crystal; space group; system; functional; remark; result; measured
ordered Ta0.25Nb0.75N; Pmm2, no. 25; -; DFT (PBEsol); -; volume 10.7 Å³ per atom; -
Mg2PbSnS4; Cmmm; -; r2SCAN meta-GGA; -; volume 22.1 Å³ per atom; -
rutile GeO2; P42/mnm; -; PET-OMat-S+D3(BJ) (machine-learned potential); -; volume 9.6 Å³ per atom; volume 9.26 Å³/atom (diffraction)
Co21Pd6Au; P4/mmm, no. 123; -; DFT (PBE); -; "lattice constant a 3.665 Å; lattice constant c 25.54 Å"; -
PdNiGe2; Pmn2_1, no. 31; +2.4% biaxial strain in the (001) plane; DFT (PBE); -; volume 15.5 Å³ per atom; -
Ni2LiAg3H4; Amm2; -; DFT (PBEsol); -; "density 7.729 g/cm³; mean distance to the nearest neighbour 1.783 Å; lattice constant a 4.317 Å; lattice constant b 4.314 Å; lattice constant c 10.43 Å; mean distance from the Ni site to its 2 nearest neighbours 1.584 Å"; -
Hf3TaS3Se5; -; two-dimensional crystal, +0.5% biaxial strain in its plane; MACE-MPA-0 (machine-learned potential); -; "energy relative to the unstrained cell 0.470 meV/atom; mean in-plane stress, positive in tension 0.379 N/m"; -
GaTaTe4; P2/m; -; PBE+D3(BJ); -; mean distance from the Ta site to its 6 nearest neighbours 2.779 Å; -
ordered Ga0.5Al0.5N; P3m1, no. 156; at 0.5 GPa; PET-OMat-S (machine-learned potential); without LO-TO splitting; highest zone-center phonon frequency 689 cm⁻¹; -
SrMgOS; R3m, no. 160; at 12 GPa; DFT (PBE); -; "lattice constant a 3.541 Å; lattice constant c 17.47 Å; density 4.200 g/cm³; mean distance to the nearest neighbour 2.405 Å; shortest distance from Sr to its first shell of neighbours 2.450 Å; longest distance from Sr to its first shell of neighbours 2.450 Å"; -
MnCl2; C2/m, no. 12; -2% biaxial strain in the (001) plane; HSE06 hybrid DFT; -; computed band gap 4.71 eV; -
Sr2ZnWO6; P2_1/c, no. 14; +1.5% biaxial strain in the (001) plane; PET-OMat-S (machine-learned potential); -; volume 13.2 Å³ per atom; unstrained Sr2ZnWO6 (P21/c): volume 12.52 Å³/atom (diffraction)
YRu3SnSi; P-6m2, no. 187; +3.6% biaxial strain in the (0001) plane, other dimensions held; DFT (PBE); -; "mean distance to the nearest neighbour 2.679 Å; shortest distance from Ru to its first shell of neighbours 2.505 Å; longest distance from Ru to its first shell of neighbours 3.150 Å"; -
hcp Al; P6_3/mmc, no. 194; -; SevenNet-0 (machine-learned potential); -; "elastic constant C44 21.55 GPa; Poisson's ratio (Hill average) 0.369; longitudinal speed of sound in a polycrystal 6.257 km/s; transverse speed of sound in a polycrystal 2.848 km/s; elastic Debye temperature 375.8 K"; "Al (Fm-3m): Poisson's ratio 0.33 (cast), transverse speed of sound 3.13 km/s (polycrystal, commercial purity foil, ultrasonic velocity), Debye temperature 394 K (moderate-temperature value); Al (phase not stated): longitudinal speed of sound 6.42 km/s (298 K, orientation average)"
TiHfCN; P4/mmm; +1% biaxial strain in the (001) plane; DFT (PBE); -; strain normal to the (001) plane -0.430 %; -
Ta3C2Si; P6_3/mmc, no. 194; -; r2SCAN meta-GGA; -; volume 12.8 Å³ per atom; -
ordered Sc0.5Al0.5N; P3m1, no. 156; at 9 GPa; PET-OMat-S (machine-learned potential); -; volume 11.9 Å³ per atom; -
Ba2LaTaO6; R-3, no. 148; -; PW91; -; computed band gap 3.70 eV; -
TiPt2PdSi4; Pm; -4.5% biaxial strain in the (001) plane, other dimensions held; DFT-LDA; -; computed band gap 0.00 eV; -
Cs2AuMnCl6; P-3m1, no. 164; at 8 GPa; RPBE; -; net magnetic moment 0.39 μB per atom; -
ordered W0.5Mo0.5Se2; C2/m, no. 12; -3% uniaxial strain along [010]; optB88-vdW; -; computed band gap 0.84 eV; W0.5Mo0.5Se2 (monolayer, P63/mmc): optical gap 1.57 eV (monolayer, 300 K, photoluminescence)
Fe2Co3Cu3; P4mm, no. 99; -; EAM (force field); -; volume 11.6 Å³ per atom; -
TaTi2S4Se2; P-3m1; -; PBE+D3(BJ); -; formation energy -1.24 eV per atom; -
Hf3ZrC2N2; P4mm, no. 99; -; DFT (PBE); -; "density 11.51 g/cm³; mean distance to the nearest neighbour 2.268 Å; lattice constant a 3.254 Å; lattice constant c 9.251 Å; mean distance from the Zr site to its 6 nearest neighbours 2.303 Å"; -
Ti3Pd4NiSi8; Pm, no. 6; -; PET-OMat-S (machine-learned potential); -; "shear modulus (Hill average) 40.29 GPa; Young's modulus (Hill average) 110.4 GPa; Poisson's ratio (Hill average) 0.370; longitudinal speed of sound in a polycrystal 5.681 km/s; transverse speed of sound in a polycrystal 2.582 km/s; elastic Debye temperature 354.2 K"; -
BaZn2CTe; P3m1; -; DFT (PBE); -; "density 5.943 g/cm³; mean distance to the nearest neighbour 2.430 Å; lattice constant a 4.113 Å; lattice constant c 7.775 Å; mean distance from the Zn site to its first shell of neighbours 2.330 Å"; -
HfZrSi2O8; P-4m2, no. 115; -; MACE-MPA-0 (machine-learned potential); -; formation energy -3.02 eV per atom; -
Ti2CO2; I-4m2, no. 119; at 3 GPa; LAK; -; volume 12.5 Å³ per atom; -
Hf3Nb2S10; I4/mmm, no. 139; -; DFT (PBEsol); -; formation energy -1.01 eV per atom; -
Ga2AlN2P; P3m1, no. 156; -; MACE-MPA-0 (machine-learned potential); -; lowest optical phonon at the zone centre (negative if imaginary) 57.75 cm⁻¹; -
Ba2FeNbO6; P4/mmm, no. 123; +1.5% biaxial strain in the (001) plane; CHGNet 0.3.0 (machine-learned potential); -; "energy relative to the unstrained cell 4.837 meV/atom; mean in-plane stress, positive in tension 3.628 GPa"; -
B8N7P; Pm; +1.6% uniaxial strain along [010], other dimensions held; DFT (PBEsol); -; "energy relative to the unstrained cell 3.706 meV/atom; uniaxial stress, positive in tension 11.64 GPa"; -